First-principles data

Compound  Space group  Case  Method  Remark  Result  experimental value
Pb4SSe2Te  Pmmm  -  LDA  -  bulk elastic modulus 58 GPa  -
L12 Pd3Au  -  -1% biaxial strain in the (110) plane  RPBE  doubtful  average Fermi velocity 2.522 10⁵ m/s  -
Cu2SiO4  I41/amd  +2.4% biaxial strain in the (001) plane  PBE  -  theoretical VBM–CBM gap 0.00 eV  -
Fe3Co2  Fmmm  +2% biaxial strain in the (100) plane  MEAM (force field)  -  E(ε) − E(0) 5.376 meV atom⁻¹; average in-plane stress (tensile positive) 3.778 GPa  -
InGaSeTe  P-3m1  +2% biaxial strain in the (0001) plane  MACE-MPA-0+D3(BJ) (machine-learned potential)  -  atomic volume 30.4 Å³/atom  -
CdZnAl4O8  F-43m  +3% uniaxial strain along [110]  PBE  -  atomic volume 10.5 Å³/atom  -
Ba2PbWO6  I4/m  -  RPBE  -  average electron effective mass 0.67 m0  -
Fe7O8  R-3m  -4.5% uniaxial strain along [0001]  PBEsol  -  mean ε_trans 1.867 %  -
W6PtAl  Pm-3  -  r2SCAN  -  density of electronic states g(E) within roughly 0.2 eV on either side of the Fermi level 0.396 states/eV per atom  -
Au3Cu3Sn5Bi  P3m1  +0.8% biaxial strain in the (0001) plane  r2SCAN  -  a-axis lattice constant 4.331 angstrom; unit-cell parameter c 15.87 angstrom; ρ_calc 10.20 g/cc; ⟨dNN⟩ 2.697 angstrom; d_min(Bi–first shell) 2.810 angstrom; longest Bi bond length in the first coordination shell 2.810 angstrom  -
TiSiC2  P63mc  -  PBE  -  lowest q = 0 optical phonon frequency ν_opt (minus sign if imaginary) 81.84 cm⁻¹  -
beta-Si3N4  P63/m  +0.5% uniaxial strain along [0001]  CHGNet 0.3.0+D3(BJ) (machine-learned potential)  -  atomic volume 10.4 Å³/atom  unstrained Si3N4 (P63/m): volume = 10.40 Å³/atom (295 K, diffraction)
ScInSi2O7  C2/m  -  SevenNet-0 (machine-learned potential)  -  bulk elastic modulus 150 GPa  -
alpha-cristobalite GaPO4  -  -0.8% uniaxial strain along [010]  SevenNet-0 (machine-learned potential)  -  atomic volume 15.1 Å³/atom  unstrained GaPO4 (C2221): volume = 13.89 Å³/atom (diffraction)
FeSi-type RuSi  P213  -1.5% biaxial strain in the (001) plane  PBEsol  doubtful: the gap is so narrow that the bands may be crossed or inverted  theoretical smallest valence-to-conduction band gap at the same k-point 0.293 eV  unstrained RuSi (P213): band gap = 0.31 eV (activated resistivity)
In4PAs2Sb  Pm  -3% uniaxial strain along [010]  mBJ  -  theoretical VBM–CBM gap 0.36 eV  -